Computed values

- CoGe (R3̄m): PET-OMat-S (machine-learned potential) atomic volume 12.9 A^3/atom
- PbSn₄Se₅ (I4/mmm), (001) plane strained biaxially by -1.6%: LAK atomic volume 29.6 A^3/atom
- CrB (Cmcm): PET-OMat-S (machine-learned potential) atomic volume 8.3 A^3/atom; vs measured: volume 8.55 Å³/atom (diffraction)
- WSi₃C₄ (P3m1): optB88-vdW atomic volume 11.1 A^3/atom
- ordered GaSe₀.₂₅S₀.₇₅ (P3m1), (0001) plane strained biaxially by -0.8%: r²SCAN+D3(BJ) atomic volume 22.1 A^3/atom
- Sb2WO6 (Aea2), +2% biaxial strain in the (010) plane: PET-OMat-S (machine-learned potential) (remark: doubtful: it relaxed to a cell whose proportions differ from the given one's by over 8%) atomic volume 14.8 A^3/atom; vs measured: unstrained Sb2WO6 (P-1): volume 14.04 Å³/atom (295 K, diffraction)
- ordered Sn₀.₅Si₁.₅GeC (Pm), pressurized to 10 GPa: PET-OMAD-S (machine-learned potential) atomic volume 14.4 A^3/atom
- half-Heusler NiScSb: GGA-PBEsol atomic volume 18.2 A^3/atom
- beta-Si3N4 (P63/m), started as P63/m: GFN1-xTB (tight binding) atomic volume 11.3 A^3/atom; vs measured: volume 10.39 Å³/atom (150 K, diffraction)
- C15b Laves phase MgCu₄Sn, uniaxial strain ε = -2% along [110]: r²SCAN atomic volume 14.1 A^3/atom
- Li₂Ag₃ (I4/mmm), (001) plane strained biaxially by +1.6%: GGA-PBEsol atomic volume 15.6 A^3/atom
- SnF₂ (P4₂/mnm): PET-OMAD-S (machine-learned potential) atomic volume 18.9 A^3/atom; vs measured: SnF2 (P212121): volume 18.11 Å³/atom (diffraction)